- Bi$_{2}$S$_{2}$BrCl in Pmn2$_{1}$, no. 31: LAK calculated VBM–CBM gap 2.5 eV
- Mo3Ru3Co in R3m, (11-20) surface, 4.0 Å film: PBEsol calculated VBM–CBM gap 0.0 eV
- Ru$_{2}$CoAl$_{3}$ in Cmmm, no. 65: PBE calculated VBM–CBM gap 0.0 eV
- zinc-blende BP in F$\bar{4}$3m, no. 216: r2SCAN calculated VBM–CBM gap 1.4 eV; vs experiment: band gap 2.0 eV (300 K)